| Compound | Symmetry | Functional | Volume [Å³/atom] | experimental value |
|---|---|---|---|---|
| InHfRu2 | P4/mmm | r2SCAN | 16.5 | - |
| Zn2LiNaF6 | C2/c | r2SCAN | 13.6 | - |
| NbZrAs | Pmmn | r2SCAN | 18.4 | - |
| elpasolite YLiCs2Br6 | - | r2SCAN+rVV10 | 32.9 | - |
| Ca5Al2Bi | I4/mcm | r2SCAN | 31.4 | - |
| ZnRh2MgSc4 | R-3m | r2SCAN | 18.2 | - |
| Sr2Au3ZnAl4 | P-4m2 | r2SCAN | 21.0 | - |
| Ir5AgS8 | F-43m | r2SCAN | 17.8 | - |
| C5H5NICl | P-1 | r2SCAN+rVV10 | 13.5 | volume = 14.42 Å³/atom (295 K, diffraction) |
| Au3Ni13 | Amm2 | r2SCAN | 12.0 | - |
| Ag2IrLa8 | C2/m | r2SCAN | 31.0 | - |
| LaRh2GaSi | I4mm | r2SCAN | 18.3 | - |